Compound  Space group  Case  Functional  Remark  Result  expt.
Mn2FeAl  P4/mmm  -  PBEsol+SOC  -  total magnetic moment per atom 1.35 μ_B/atom  -
GaO (gallium monoxide)  F-43m  -  GAM  -  cell volume per atom 15.1 Å³/atom  -
AlTaO4 (aluminum tantalate)  F-43m  constrained to the GaTaO4 lattice  DFT-PBEsol  -  minimum optical phonon frequency ω_min at the Γ point (imaginary modes negative) 136.2 cm^-1; relative permittivity εr (electronic contribution, averaged over directions) 2.227; zero-frequency electronic refractive index (directional average) 1.492; refractive index difference ne − no 0.000  -
Ca3InO  Pm-3m  under 2 GPa  DFT-r2SCAN  -  electron MFP at 300 K 5.244 nm  -
Sn3Ge2SiN8  R3m  -  optPBE-vdW  -  direction-averaged hole mass mh (harmonic mean) 0.689 m_e  -
ordered MgS0.2Se0.8  Immm  +1.2% strain applied along the [010] axis  DFT-PBEsol  -  cell volume per atom 19.8 Å³/atom  -
AuRhS2  R-3m  -  optB88-vdW  -  minimum optical phonon frequency ω_min at the Γ point (imaginary modes negative) 74.81 cm^-1  -
orthorhombic copper germanium selenide  -  -  DFT-r2SCAN  -  lattice parameter a 3.987 Å; unit-cell parameter b 11.72 Å; c-axis lattice parameter 5.538 Å; crystal density 5.602 g/cc; average nearest-neighbor distance ⟨dNN⟩ 2.386 Å; minimum first-shell coordination distance d_min of Ge 2.376 Å  a = 5.589, c = 5.485 Å (298 K, on the paper's own axes), density 5.57 g/cm³
LiPtIn2  Fm-3m  -  vdW-DF  -  DOS within ~0.2 eV of EF 0.253 states/eV per atom; mean carrier speed at the Fermi energy 10.91 10⁵ m/s  -
Na3LiSr2O4  Cm  -  DFT-r2SCAN  -  relative permittivity εr (electronic contribution, averaged over directions) 3.111; zero-frequency electronic refractive index (directional average) 1.764  -
V2GeN  P63/mmc  -  DFT-HSE06  -  minimum optical phonon frequency ω_min at the Γ point (imaginary modes negative) 99.69 cm^-1  -
A15 Ta3Au  -  -0.5% strain applied along the [001] axis  DFT-HSE06  -  calculated energy band gap 0.00 eV  unstrained Ta3Au (A15, Pm-3n): band gap 0 eV (a metal, no gap)
OsPt5  Cmmm  -  r²SCAN+rVV10  -  E_form 0.09 eV atom⁻¹  -
rock-salt gallium nitride  -  -1% biaxial strain parallel to (111)  DFT-PBEsol  -  calculated energy band gap 0.61 eV  unstrained GaN (P63mc): band gap 3.39 eV (300 K)
Li2GeS3 (lithium metathiogermanate)  Imm2  -  BLYP  -  polycrystalline transverse sound velocity 2.649 km s⁻¹; elastic Debye temperature θD 315.6 K  -
Cs2CdMgI2Br4  I4/mmm  -  DFT-r2SCAN  -  relative permittivity εr (electronic contribution, averaged over directions) 3.610; zero-frequency electronic refractive index (directional average) 1.900  -
O (oxygen)  Cmcm  -  r²SCAN+D3(BJ)  -  calculated smallest direct gap 1.280 eV  -
AgPd3AuSn  P1  -  DFT-PBEsol  -  polycrystalline transverse sound velocity 1.794 km s⁻¹; elastic Debye temperature θD 238.7 K  -
NaSc2BiO6  R3  -  DFT-r2SCAN  -  crystal density 5.449 g/cc; average nearest-neighbor distance ⟨dNN⟩ 2.091 Å; lattice parameter a 5.481 Å; c-axis lattice parameter 14.69 Å; average first-shell bond length around the Sc site 2.126 Å  -
Li4S3OH4  Pm  -  PBE0  -  maximum zone-centre vibrational frequency of the computational cell 3778 cm^-1  -
ZrCu2  Cmcm  -  DFT-PBEsol  without LO-TO splitting  highest phonon wavenumber at q = 0 (without LO–TO splitting) 209 cm^-1  -
GeS2 (germanium disulfide)  Fdd2  -1.6% strain applied along the [010] axis  PBEsol+D3  -  calculated energy band gap 2.31 eV  unstrained GeS2 (amorphous): optical gap 3.2 eV (298 K, approximate)
Pd4Au  C2/m  -  PET-OMat-S (machine-learned potential)  without LO-TO splitting  highest phonon wavenumber at q = 0 (without LO–TO splitting) 202 cm^-1  -
Ga3BP4  P-4m2  +2.25% biaxial strain parallel to (001)  OFR2  -  cell volume per atom 18.3 Å³/atom  -
MgCu2Zn4  I4/mmm  -  vdW-DF2  -  DOS within ~0.2 eV of EF 0.326 states/eV per atom  -
Sn7C  Pm  -  optB88-vdW  -  DOS within ~0.2 eV of EF 0.243 states/eV per atom  -
NO2 (nitrogen dioxide)  P-1  under 8 GPa  rVV10  without LO-TO splitting  highest phonon wavenumber at q = 0 (without LO–TO splitting) 1677 cm^-1  NO2 (Im-3) at ambient pressure: highest zone-centre phonon 1724 cm⁻¹ (Raman)
LiClF2  P63/mmc  -  PET-MAD-S 1.6 (machine-learned potential)  -  cell volume per atom 13.4 Å³/atom  -
Al3GaP2As2  Amm2  uniaxial ε_[100] = +1.6%, ε⊥ = 0  r²SCAN-L  -  E_strain 3.337 meV/atom; σ (uniaxial, tension positive) 2.217 GPa  -
pyrite-type PbO2  Pa-3  -  DFT-r2SCAN  -  cell volume per atom 12.9 Å³/atom  PbO2 (P42/mnm): volume 13.88 Å³/atom (diffraction)
IF3 (iodine trifluoride)  Cmc21  under 4 GPa  DFT (LDA)  -  cell volume per atom 14.0 Å³/atom  -
Ag2ZnSnS4  I-4  -  DFT (LDA)  -  cell volume per atom 21.6 Å³/atom  -